## Ga5AgS4Se4 (P-42m)
DFT (PBEsol) results
remark: doubtful
static dielectric constant ε_0: 11.0

## MoB2 (P63/mmc)
DFT (PBEsol) results
mean atomic volume: 9.0 Å³/atom
experiment: MoB2 (P6/mmm): volume 8.14 Å³/atom (diffraction)

## Tl2SnSe2O8 (R-3m)
WC results
calculated energy band gap: 1.92 eV

## TiHf4S6Se4 (P3m1)
BEEF-vdW results
ΔE_f: -1.46 eV per atom

## yttrium cobalt telluride Y2Co2Te (P-6m2)
r2SCAN meta-GGA results
remark: doubtful
mean atomic volume: 22.4 Å³/atom

## ZrVN2 (Pmma)
DFT (PBEsol) results
density of states N(E) averaged over approximately E_F ± 0.2 eV: 0.612 states/eV per atom
spin polarisation in the vicinity of the Fermi level: -1.42 %
modulus of rigidity (Hill average): 145.2 GPa
isotropic Young's modulus in the Voigt–Reuss–Hill (VRH) scheme: 370.7 GPa
largest local magnetic moment (spin contribution): 0.332 μB
ν_H: 0.277

## MgCu2SbS4 (I-42m)
PET-OMat-S (machine-learned potential) results
elastic constant C11: 76.08 GPa
elastic constant C12: 55.01 GPa
elastic constant C13: 50.59 GPa
elastic constant C33: 77.61 GPa
elastic constant C44: -1.88 GPa

## indium gallium telluride InGaTe2 (P3m1)
DFT-LDA results
mean atomic volume: 31.1 Å³/atom

## Be2SnSiP4 (I-4), +3% biaxial strain in the (001) plane, other dimensions held
optB86b-vdW results
calculated smallest valence-to-conduction band gap at the same k-point: 1.332 eV

## Sn5S2Te3 (Cm), (001) biaxial strain, ε = +2%
r2SCAN meta-GGA results
lowest zone-centre optic mode frequency (negative when imaginary): 32.81 cm-1

## TaSi5C6 (P3m1)
DFT (PBEsol) results
density of states N(E) averaged over approximately E_F ± 0.4 eV: 0.181 states/eV per atom

## NiCoGe2Si2 (R-3m)
DFT (PBEsol) results
remark: without LO-TO splitting
highest-frequency Γ mode without LO–TO splitting: 329 cm-1

## NiAu5 (Cmmm)
DFT (PBEsol) results
ΔE_f: 0.05 eV per atom

## PbSr4Te4Se (Cm)
DFT (PBEsol) results
remark: doubtful
electron effective mass: 0.20 mₑ

## Mg2Sn2P3As (C2), +1.5% biaxial strain in the (001) plane
DFT (PBEsol) results
mean atomic volume: 25.9 Å³/atom

## HfTiNb8 intermetallic (Cmmm), (010) biaxial strain, ε = +3%
HSE03 results
remark: doubtful
strain energy per atom: 11.69 meV per atom

## Te2As2S (R-3m), under 4 GPa pressure
ωB97X results
calculated smallest valence-to-conduction band gap at the same k-point: 4.861 eV

## SnSi4Ge2C (Pm), +2% biaxial strain in (001), no Poisson relaxation
optPBE-vdW results
calculated energy band gap: 0.00 eV

## Al3As2Sb (Imm2), (010) biaxial strain, ε = +4.5%
PET-OMat-S (machine-learned potential) results
mean κ_lat (T = 300 K): 25.61 W/m-K
direction-averaged lattice contribution to the thermal conductivity at 300 K with every element isotopically pure: 26.00 W/m-K

## TaNb2Mo2Rh intermetallic (I4mm), under 4 GPa pressure
r2SCAN meta-GGA results
cell parameter a: 4.528 Å
unit cell dimension c: 18.95 Å
D_calc: 11.31 g/cm³
mean nearest-neighbor separation: 2.736 Å
distance from niobium to the closest atom in its first coordination shell: 2.714 Å
first-shell Nb bond distance (max.): 3.220 Å

## TaAl2 intermetallic (P4/mmm)
HSE06 hybrid DFT results
density of states N(E) averaged over approximately E_F ± 0.4 eV: 0.445 states/eV per atom

## sinoite (disilicon dinitride oxide), +3.38% shear, axes [001] and [100]
r2SCAN0 results
calculated energy band gap: 7.63 eV

## chalcopyrite beryllium silicon nitride (I-42d), under 5 GPa pressure
PET-OMat-S (machine-learned potential) results
mean atomic volume: 8.3 Å³/atom
experiment: BeSiN2 (Pna21) at ambient pressure: volume 8.36 Å³/atom (diffraction)

## AlGa2N2P (P3m1), (11-20) biaxial strain, ε = -2%
mTASK results
density of states N(E) averaged over approximately E_F ± 0.2 eV: 0.029 states/eV per atom

## MgZnSi (P-62m)
DFT-LDA results
mean atomic volume: 15.9 Å³/atom

## YRa2SbO6 (Fm-3m)
BEEF-vdW results
lowest zone-centre optic mode frequency (negative when imaginary): 86.31 cm-1

## Ni2Ru2GeSi (P4mm)
MACE-MPA-0 (machine-learned potential) results
B_0: 184 GPa

## strontium hexafluoroplumbate(IV) (Fm-3m)
DFT (PBEsol) results
remark: without LO-TO splitting
highest-frequency Γ mode without LO–TO splitting: 547 cm-1

## Sn6Si3Ge (R3m)
PBE0 results
calculated energy band gap: 0.77 eV

## In3Ga2As4Sb (R3m)
DFT (PBEsol) results
remark: without LO-TO splitting
highest-frequency Γ mode without LO–TO splitting: 251 cm-1

## lithium metastannate (Cmmm)
HSE06 hybrid DFT results
calculated smallest valence-to-conduction band gap at the same k-point: 4.490 eV

## AuBa2O2F (R-3m), constrained to the Ba2AgO2F lattice
GW (G0W0@r2SCAN) results
calculated energy band gap: 3.86 eV